Q: What does MACE-MPA-0 (machine-learned potential) give for monoclinic Ba2HgO3 (space group C2/c, monoclinic)?
A: The mean atomic volume is 20.9 Å³/atom.

Q: What does r²SCAN give for monoclinic potassium hexafluoroarsenate (space group C2/m, monoclinic)?
A: The mean atomic volume is 15.0 Å³/atom.
In the lab, KAsF6 (R-3) shows a volume of 14.17 Å³/atom (291 K, diffraction).

Task: estimate the PET-OMat-S (machine-learned potential) result for tetragonal MgCdPbHgSe4 (space group I-4, tetragonal).
Answer: mean atomic volume 31.8 Å³/atom

Q: What does r²SCAN give for Mg2La8In (space group C2/m)?
A: The mean atomic volume is 34.3 Å³/atom.

Task: estimate the r2SCAN+D3(BJ) result for orthorhombic In2GaP2Sb (space group Imm2, orthorhombic).
Answer: mean atomic volume 26.2 Å³/atom

Q: What does GGA-PBEsol give for Cr5Al6 (space group Immm) (remark: not the ground state)?
A: The mean atomic volume is 14.4 Å³/atom.

Q: What does GGA-PBEsol give for tetragonal Nb5IrRh4 (space group P4/mmm, tetragonal)?
A: The mean atomic volume is 15.4 Å³/atom.

Q: What does r²SCAN give for rhombohedral Au4In2Sb (space group R-3m, rhombohedral) (remark: doubtful: it relaxed to a cell whose proportions differ from the given one's by over 8%)?
A: The mean atomic volume is 22.2 Å³/atom.

Task: estimate the r²SCAN result for Hf2Au3Cu (space group P4mm).
Answer: mean atomic volume 17.6 Å³/atom

Task: estimate the r²SCAN result for orthorhombic In3Al2As4Sb (space group Imm2, orthorhombic).
Answer: mean atomic volume 27.3 Å³/atom

Task: estimate the r²SCAN result for orthorhombic MnRh6Cd3In2 (space group Cmmm, orthorhombic).
Answer: mean atomic volume 16.1 Å³/atom

Task: estimate the rVV10 result for Mo2Re2S5Te3 (space group Pm).
Answer: mean atomic volume 21.2 Å³/atom

Task: estimate the EAM (force field) result for monoclinic Au7Ag5 (space group C2/m, monoclinic).
Answer: mean atomic volume 16.8 Å³/atom

Task: estimate the GGA-PBEsol result for monoclinic Pb2SnSTeSe (space group Cm, monoclinic).
Answer: mean atomic volume 28.4 Å³/atom

Q: What does CHGNet 0.3.0 (machine-learned potential) give for rhombohedral NiGeO3 (space group R-3, rhombohedral)?
A: The mean atomic volume is 10.0 Å³/atom.

Task: estimate the GGA-PBEsol result for MgIn2Te4 (space group Ama2).
Answer: mean atomic volume 34.6 Å³/atom